[PBEsol ΔSCF, scaled to measurement] KCaI3 (potassium calcium iodide) [Cmcm, orthorhombic]: lowest Ce³⁺ 4f–5d absorption energy = 3.32 eV, photon energy of Ce(III) 5d-4f luminescence = 3.16 eV